First-principles data

formula	space group	case	measured	theory	remark	result
Sr7CaAs4	R3m	-	-	r2SCAN meta-GGA	-	density 2.988 g/cm³; mean distance to the nearest neighbour 3.016 Å; lattice constant a 9.062 Å; lattice constant c 22.34 Å; mean distance from the As site to its 6 nearest neighbours 3.055 Å
TiHfTaGe₆	P2, #3	-	-	SevenNet-0 (machine-learned potential)	-	volume 16.7 Å³/atom
ZnAlPO	Pca21	-	-	DD-r²SCANH	-	computed smallest direct gap 2.760 eV
InGaSSe	R3m, #160	-	-	r²SCAN+D4	-	hole mass (harmonic mean over directions) 0.343 m_e
SrPbBr₄	P2/m, #10	-	-	rVV10	-	highest zone-centre vibration of the computed cell 157.4 cm⁻¹
Sn₂Ta₃SbO₁₂	P1, #1	-	-	vdW-DF-cx	doubtful: it includes the strain energy of another functional's geometry	formation energy -2.43 eV/atom
MnAl	Pm-3m, #221	(110) in-plane biaxial strain of -1.6%	unstrained MnAl (τ, P4/mmm): ordered moment 1.94 μB (for Mn)	DFT-LDA	-	density of states within about 0.2 eV of the Fermi level 1.075 states/eV per atom; mean Fermi velocity 2.737 10⁵ m/s; spin polarisation near the Fermi level -81.76 %; largest spin moment on one atom 1.732 μB; mean in-plane stress, positive in tension -5.950 GPa
NaRhS₂	R-3m, #166	-	-	PET-MAD-S 1.6 (machine-learned potential)	without LO-TO splitting	highest zone-center phonon frequency 352 cm-1
ordered Ge₀.₂₅Si₀.₇₅C	P-4m2, #115	-	-	N12-SX	-	computed smallest direct gap 2.272 eV
Ni₂AgGe	P4/mmm, #123	-	-	rVV10	-	volume 13.8 Å³/atom
MnCo2AuN	P4/mmm	on the lattice of MnCo2CuN	-	r2SCAN meta-GGA	-	net magnetic moment 1.32 μB/atom
HfCu₃	Pm-3m, #221	-	-	RPA@PBEsol	doubtful: it includes the strain energy of another functional's geometry	formation energy 0.14 eV/atom
BaNb₂O₆	C2/m, #12	-	BaNb2O6 (C2221): band gap 3.84 eV (powder, diffuse reflectance)	evGW0@PBEsol	-	computed band gap 5.88 eV
MgCd₂STe₂	C2, #5	-	-	PET-OMat-S (machine-learned potential)	doubtful	shear modulus (Hill average) 16.33 GPa; Young's modulus (Hill average) 43.63 GPa; Poisson's ratio (Hill average) 0.336; longitudinal speed of sound in a polycrystal 3.558 km/s; transverse speed of sound in a polycrystal 1.770 km/s; elastic Debye temperature 193.6 K
SiCl₂	Pnma, #62	-	SiCl2 (C2/c): volume 30.35 Å³/atom (293 K, diffraction)	r²SCAN+D3(BJ)	-	volume 27.5 Å³/atom
ordered SrSe₀.₂₅Te₀.₇₅	Cmmm, #65	-	-	DFT-LDA	-	static dielectric constant 11.8
Cd₂Zn₃Se₃Te₂	R3m, #160	(11-20) in-plane biaxial strain of -1%	-	r2SCAN meta-GGA	-	energy relative to the unstrained cell 1.601 meV/atom; mean in-plane stress, positive in tension -0.937 GPa
InSbGeTe₄	R3m, #160	(0001) in-plane biaxial strain of -1%	-	rVV10	-	volume 31.5 Å³/atom
Sr2GeO4	I4/mmm	+1% biaxial strain in the (001) plane	-	r2SCAN meta-GGA	-	computed band gap 3.44 eV
SiGe₄C	P3m1, #156	uniaxial [1-100] strain of +2.25%	-	r2SCAN meta-GGA	-	volume 19.0 Å³/atom
Ru₂CoAl₃	P4/mmm, #123	-	-	HSE06 hybrid DFT	-	lowest optical phonon at the zone centre (negative if imaginary) 131.8 cm⁻¹
SnZn4SSe4	R3m	-	-	GW (G₀W₀@PBE)	-	computed smallest direct gap 1.405 eV
Na₂Rh	Fm-3m, #225	-	-	TASK	-	computed band gap 0.00 eV
Y2LuInO	P4/mmm	-	-	DFT (PBEsol)	-	resistivity times mean free path, ρλ (in the basal plane) 13.70 10⁻¹⁶ Ω m²; resistivity times mean free path, ρλ (along c) 15.78 10⁻¹⁶ Ω m²; Poisson's ratio (Hill average) 0.253; longitudinal speed of sound in a polycrystal 4.550 km/s; transverse speed of sound in a polycrystal 2.618 km/s; elastic Debye temperature 316.0 K